{"formula": "PbHgBr2I2", "sg": "C2/m", "xc": "HSE06+D3(BJ)", "computed energy band gap [eV]": 2.09}
{"formula": "NaLiSrBr4", "sg": "Cm", "case": "at 3 GPa", "xc": "LDA", "computed energy band gap [eV]": 4.10}
{"formula": "ZrIrAuIn", "sg": "F-43m", "xc": "HSE06", "computed energy band gap [eV]": 0.00}
{"formula": "BeO", "sg": "P42/mnm", "case": "-1.2% biaxial strain in the (001) plane", "xc": "DD-PBE0", "computed energy band gap [eV]": 10.83, "observed": "unstrained BeO (wurtzite, P63mc): band gap = 10.63 eV (77 K, direct)"}
{"formula": "tetragonal strontium lead oxide SrPbO3", "sg": "I4/mcm", "xc": "HSE06", "computed energy band gap [eV]": 0.86, "observed": "SrPbO3 (Pnma): band gap = 1.76 eV (optical)"}
{"formula": "monoclinic Cu4SnSiS6", "sg": "Cm", "xc": "GW (G₀W₀@PBEsol)", "computed energy band gap [eV]": 0.93, "observed": "Cu2Sn0.5Si0.5S3 (alloy, Cc): band gap = 1.4 eV"}
{"formula": "orthorhombic TaNb2Cr2Mo intermetallic", "sg": "Cmmm", "case": "+2.4% (010) biaxial strain, out-of-plane dimension fixed", "xc": "HSE06", "computed energy band gap [eV]": 0.00}
{"formula": "epsilon-Au3In", "case": "+1.5% equibiaxial strain in (001)", "xc": "HSE06", "computed energy band gap [eV]": 0.00}
{"formula": "orthorhombic lead tin sulfide Pb2SnS3", "sg": "Pmmn", "xc": "HLE16", "computed energy band gap [eV]": 1.03}
{"formula": "orthorhombic AlZrZnSn intermetallic", "sg": "Pmmm", "xc": "r2SCAN+D3(BJ)-ATM", "computed energy band gap [eV]": 0.00}
{"formula": "Sr2Sn4Sb3As", "sg": "Cm", "xc": "HSE06", "computed energy band gap [eV]": 0.24}
{"formula": "tetragonal aluminum sulfide Al2S3", "sg": "I41md", "xc": "AM05", "computed energy band gap [eV]": 3.08, "observed": "Al2S3 (α, P61): band gap = 4.1 eV (300 K)"}
{"formula": "Ag2Al2SSe3", "sg": "C2", "xc": "DD-r2SCANH", "computed energy band gap [eV]": 2.97}
{"formula": "tetragonal Ba2CuO2Se", "sg": "P4/mmm", "xc": "HSE06", "computed energy band gap [eV]": 0.00}
{"formula": "rhombohedral niobium tungsten sulfide NbW3S8", "sg": "R-3m", "xc": "rVV10", "computed energy band gap [eV]": 0.00}
{"formula": "LaInO3", "sg": "P63/mmc", "xc": "DD-PBE0", "computed energy band gap [eV]": 4.26}
{"formula": "cubic Pd7Li intermetallic", "sg": "Fm-3m", "xc": "r2SCAN+SOC", "computed energy band gap [eV]": 0.00}
{"formula": "Mn3HgTe4", "sg": "P1", "xc": "PBEsol", "computed energy band gap [eV]": 0.82}
{"formula": "rhombohedral tungsten carbide W2C", "sg": "R-3m", "xc": "GAM", "computed energy band gap [eV]": 0.00, "observed": "W2C (orthorhombic, Pbcn): band gap = 0 eV (metallic, no gap)"}
{"formula": "Cd4Bi6O13", "sg": "Amm2", "xc": "HSE06", "computed energy band gap [eV]": 2.71}
{"formula": "zircon (ZrSiO4)", "xc": "LC-ωPBE", "computed energy band gap [eV]": 12.26, "observed": "band gap = 6.5 eV (body-centred tetragonal, approximate)"}
{"formula": "orthorhombic Nb5Cr intermetallic", "sg": "Cmmm", "case": "-3.6% equibiaxial strain in (010)", "xc": "r²SCAN", "computed energy band gap [eV]": 0.00}
{"formula": "β-PbO", "case": "+0.5% equibiaxial strain in (100)", "xc": "rVV10", "computed energy band gap [eV]": 1.84, "observed": "unstrained PbO (massicot (β), Pbcm): band gap = 2.8 eV (approximate value)"}
{"formula": "Li3YSc2S3Te3", "sg": "P31m", "xc": "vdW-DF3-opt2", "computed energy band gap [eV]": 1.20}
{"formula": "rhombohedral InGa4P3As2", "sg": "R3m", "case": "1.5 GPa", "xc": "DD-RSH-CAM+SOC", "computed energy band gap [eV]": 1.65}
{"formula": "monoclinic CaGeTe2", "sg": "C2/m", "xc": "rev-vdW-DF2", "computed energy band gap [eV]": 1.52}
{"formula": "LaGeN2F", "sg": "Cmcm", "xc": "DD-RSH-CAM+SOC", "computed energy band gap [eV]": 3.35}
{"formula": "hexagonal hafnium gold aluminum silicide Hf3AuAl3Si2", "sg": "P-62m", "xc": "optB88-vdW", "computed energy band gap [eV]": 0.00}
{"formula": "Pt2B", "sg": "P63/mmc", "case": "+3.38% shear strain between [0001] and [11-20]", "xc": "rev-vdW-DF2", "computed energy band gap [eV]": 0.00}
{"formula": "trigonal SrBaNI", "sg": "P-3m1", "xc": "TM", "computed energy band gap [eV]": 0.98}
{"formula": "rhombohedral Cd4SSeTe2", "sg": "R3m", "xc": "DSH+SOC", "computed energy band gap [eV]": 0.90}
{"formula": "tetragonal calcium magnesium selenide CaMgSe2", "sg": "P4/mmm", "case": "-1.5% (100) biaxial strain, out-of-plane dimension fixed", "xc": "B3LYP", "computed energy band gap [eV]": 2.52}